At the HSE06 level, In2Bi (P6_3/mmc, no. 194) shows an average volume per atom of 29 Å³ per atom.
According to HSE06, Nb5Pt (C2/m, no. 12) has an average volume per atom of 17 Å³ per atom.
At the AM05 level, La3YO (Pm-3m, no. 221) (at 2 gigapascals) shows an average volume per atom of 26 Å³ per atom.
At the rigid-ion Morse (force field) level, ramsdellite TiO2 (Pnma) shows an average volume per atom of 11 Å³ per atom. As measured, it has a volume of 11.43 Å³/atom (diffraction).
At the rev-vdW-DF2 level, Ba2Ag (I4/mmm, no. 139) shows an average volume per atom of 43 Å³ per atom.
According to SevenNet-0 (machine-learned potential), Ti2NbRhAl4 (Pmmm) has an average volume per atom of 16 Å³ per atom.
At the BLYP level, PdPtSi (F-43m, no. 216) shows an average volume per atom of 17 Å³ per atom.
At the LDA level, Ag2PbSTe2 (Cmc21) shows an average volume per atom of 30 Å³ per atom.
According to LDA, NiGe (P6_3/mmc, no. 194) has an average volume per atom of 13 Å³ per atom. In the lab, NiGe (Pnma) shows a volume of 13.40 Å³/atom (diffraction).
According to PBEsol, K3Tl2InO6 (C2/m, no. 12) has an average volume per atom of 15 Å³ per atom.
According to MACE-MPA-0 (machine-learned potential), TmBi2Se4Br (P4/mmm, no. 123) has an average volume per atom of 29 Å³ per atom.
At the PET-OMat-S (machine-learned potential) level, LaCuSb (P63/mmc) shows an average volume per atom of 25 Å³ per atom.
According to N12, CdCu (P4/mmm, no. 123) has an average volume per atom of 16 Å³ per atom.
At the r2SCAN level, Sr2AgMg (P4/mmm, no. 123) shows an average volume per atom of 33 Å³ per atom.
According to SG4, VIrCo (P6_3/mmc, no. 194) (-1.5% biaxial strain parallel to (0001)) has an average volume per atom of 12 Å³ per atom.
At the HSE06 level, BaAuSn (P6_3/mmc, no. 194) (+1.5% biaxial strain parallel to (11-20)) shows an average volume per atom of 33 Å³ per atom.